Computed values

Crystal	Space group	System	Method	Remark	Result	measured
ReMg15C24	Cm	-	r2SCAN+D3(BJ)	-	maximum local spin moment 0.368 μB	-
Co5Mn	P4/mmm	-	HSE03	-	electronic density of states near the Fermi level (within about 0.2 eV) 0.335 states/eV per atom; spin polarization near the Fermi level -38.24 %; maximum local spin moment 3.668 μB	-
Ag6Sr2Ba	P6/mmm	neutral Sr vacancy (V_Sr), pure-element reservoirs, 27-atom supercell	HSE06 hybrid DFT	doubtful: it includes the strain energy of another functional's geometry	defect formation energy 2.52 eV	-
In2Au5Pd	Pbam	neutral Pd vacancy (V_Pd), pure-element reservoirs, 32-atom supercell	HSE06 hybrid DFT	doubtful: it includes the strain energy of another functional's geometry	defect formation energy 1.11 eV	-
PbBa4At4	C2/m	(001)-oriented surface, 10.6 Å thin film	WC	doubtful: it includes the strain energy of another functional's geometry	E_surf 0.09 J/m2	-
Mn6V5Ge	Cmmm	(010)-oriented surface, 12.0 Å thin film	r2SCAN+rVV10	doubtful	net magnetic moment μ 0.53 μB/atom	-
ZnKP	-	slab model of the (11-20) surface, thickness t ≈ 10 Å (ordered-cell indices), Rb substitution at the outermost K sites	GGA-PBEsol	-	electron affinity (EA) 2.35 eV	-
Ni3Rh	Pm-3m	(111)-oriented surface, 6.2 Å thin film	GGA-PBEsol	-	electronic density of states near the Fermi level (within about 0.2 eV) 1.682 states/eV per atom; spin polarization near the Fermi level -55.94 %; maximum local spin moment 0.871 μB	-
AlZnCuBa	R3m	Cd-on-Al substitution (Cd_Al), substitution level 1/8	r2SCAN meta-GGA	-	substitutional energy 0.40 eV	-
BaAgGaGe2	I-4m2	-	HSE06 hybrid DFT	-	electronic density of states near the Fermi level (within about 0.2 eV) 0.206 states/eV per atom	-
neptunium trichloride (NpCl3)	P63/m	(0001)-oriented surface, 10.5 Å thin film	r2SCAN meta-GGA	-	net magnetic moment μ 1.00 μB/atom	-
BaTiO3	C2/c	(001) surface, 11.9 Å film	r2SCAN+D3(BJ)-ATM	-	E_surf 0.70 J/m2	-
Sc3SeS2	Immm	(001)-oriented surface, 11.1 Å thin film	MS-B86bl	-	theoretical bandgap energy 0.00 eV	-
MgCd2SSe2	Cmc21	-	HSE06 hybrid DFT	-	V/N 26.8 Å3/atom	-
gamma-manganese tetraphosphide	-	As-on-P substitution (As_P) (site 8 of 8), substitution level 1/32	r2SCAN meta-GGA	-	lattice constant a 5.110 angstrom; cell parameter along the b axis 10.53 angstrom; c lattice constant 10.89 angstrom; mean dopant-site bond length (CN = 4) 2.291 angstrom; change in cell volume per atom 0.728 %	-
CuPt3Mn	Cmcm	(110)-oriented surface, 7.6 Å thin film	r2SCAN meta-GGA	not the ground state	WF 4.91 eV	-
CdZn2S3	P31m	(10-10) surface, 17.5 Å film	HSE06 hybrid DFT	-	theoretical lowest direct bandgap 3.016 eV	-
gadolinium tantalate (GdTaO4)	P2/c	Ru-on-Ta substitution (Ru_Ta), substitution level 1/4	GGA-PBEsol	-	lattice constant a 5.139 angstrom; cell parameter along the b axis 5.477 angstrom; c lattice constant 5.337 angstrom; mean dopant-site bond length (CN = 6) 1.973 angstrom; change in cell volume per atom -0.203 %	-
AuPt2Cr	P4/mmm	Zn-on-Pt substitution (Zn_Pt), substitution level 1/16	r2SCAN meta-GGA	doubtful: it includes the strain energy of another functional's geometry	substitutional energy -0.46 eV	-
Ti8C2N	C2/m	-	MACE-MPA-0 (machine-learned potential)	-	lowest optical phonon frequency at Γ (imaginary shown as negative) 97.38 cm⁻¹	-
tetragonal indium monotelluride	-	Sn-on-In substitution (Sn_In) (4-fold site), substitution level 1/16	r2SCANh	doubtful	theoretical largest energy gap near the Fermi level 0.269 eV; theoretical gap between the highest occupied and lowest unoccupied levels 0.269 eV; total magnetization of the cell 1 μB	undoped InTe (tetragonal TlSe-type, I4/mcm): band gap 0.4 eV (77 K, scanning tunnelling spectroscopy)
In3NiRh2Y3	P-62m	(10-10)-oriented surface, 12.8 Å thin film	DFT-LDA	doubtful: it includes the strain energy of another functional's geometry	E_surf 1.67 J/m2	-
Zn3Au3Ca	P63/m	(0001)-oriented surface, 10.5 Å thin film	DFT-LDA	-	WF 2.93 eV	-
IrSr2Ge	R3m	-	GGA-PBEsol	-	formation energy from the elements -0.48 eV per atom	-